Calculated properties

r2SCAN predicts that SrNdAlO4 (I4mm) (remark: 4f levels left out) has a computed bandgap of 3.76 eV. HSE06 gives ZrNa2Br6 (No. 148) a computed bandgap of 3.84 eV. r2SCAN+rVV10 gives AuTh2Si3 (No. 44) a computed bandgap of 0.00 eV. HSE06 gives LiLuO2 (Pnma) a computed bandgap of 6.12 eV. r2SCAN+rVV10 gives ThNF (No. 166) a computed bandgap of 2.55 eV. Experimentally, it has a band gap of 3.0 eV (approximate experimental value). r2SCAN+rVV10 gives rock-salt ZrO a computed bandgap of 0.00 eV. HSE06 gives ZnMgNa2H6 (No. 148) a computed bandgap of 2.22 eV. r2SCAN predicts that ScLaO3 (No. 161) has a computed bandgap of 4.69 eV. In experiments on ScLaO3 (Pnma), the band gap is 6.0 eV (onset of optical conductivity). HSE06 predicts that HgBiO2Cl (No. 11) has a computed bandgap of 3.12 eV. HSE06+D3 predicts that CdAl2PoTe3 (Cm) has a computed bandgap of 1.89 eV. HSE06 gives BeHo2BaO5 (No. 127) (remark: 4f levels left out) a computed bandgap of 4.17 eV. PBE predicts that EuIr2B2 (I4/mmm) has a computed bandgap of 0.00 eV. HSE06 gives ordered Ba0.5Sr0.5H2 (No. 26) a computed bandgap of 3.92 eV. r2SCAN gives ScB6S4 (R-3) a computed bandgap of 0.87 eV. r2SCAN+rVV10 predicts that CuAlSnTe4 (I-4) has a computed bandgap of 0.32 eV. r2SCAN+rVV10 gives AcCaI5 (No. 10) a computed bandgap of 2.58 eV. HSE06+D3 predicts that BiInP2S6 (P21) has a computed bandgap of 2.01 eV. r2SCAN+rVV10 gives NiBaTeO6 (No. 149) a computed bandgap of 1.65 eV. HSE06 predicts that LaOI (No. 129) has a computed bandgap of 4.59 eV. Measurements on it find a band gap of 4.82 eV (powder, diffuse reflectance). r2SCAN predicts that NiTmBN (No. 129) (remark: 4f levels left out) has a computed bandgap of 0.00 eV. r2SCAN predicts that stolzite (WPbO4) has a computed bandgap of 3.67 eV. Experiment gives it a band gap of 4.7 eV (thermoluminescence and photocurrent). DD-r2SCANH with spin-orbit coupling predicts that RbScH2P2O6 (No. 164) has a computed bandgap of 9.03 eV. DD-RSH-CAM with spin-orbit coupling predicts that PbFCl-type BiOBr has a computed bandgap of 3.17 eV. Experimentally, it has a band gap of 2.77 eV. HSE06 predicts that Zn3K2O4 (No. 15) has a computed bandgap of 3.18 eV. PBE predicts that Sn2Cu4ZrTh (No. 187) has a computed bandgap of 0.00 eV. HSE06 predicts that β-GaLiO2 has a computed bandgap of 5.12 eV. In the lab, it shows a band gap of 5.6 eV (powder, optical band gap). HSE06 predicts that K2Zn2O3 (P21/c) has a computed bandgap of 3.15 eV. HSE06 predicts that AlCuSiSe4 (No. 82) has a computed bandgap of 2.17 eV. HSE06 predicts that MgCsI3 (No. 194) has a computed bandgap of 4.05 eV. In the lab, it shows a band gap of 4.8 eV (CsNiCl3 type, approximate value). r2SCAN+rVV10 predicts that Be3Te2I2 (No. 115) has a computed bandgap of 2.55 eV. r2SCAN predicts that Mo3Ir (Pm-3n) has a computed bandgap of 0.00 eV. Experimentally, it has a band gap of 0 eV (a metal, no gap). BEEF-vdW gives CeBaN2 (No. 129) a computed bandgap of 0.91 eV.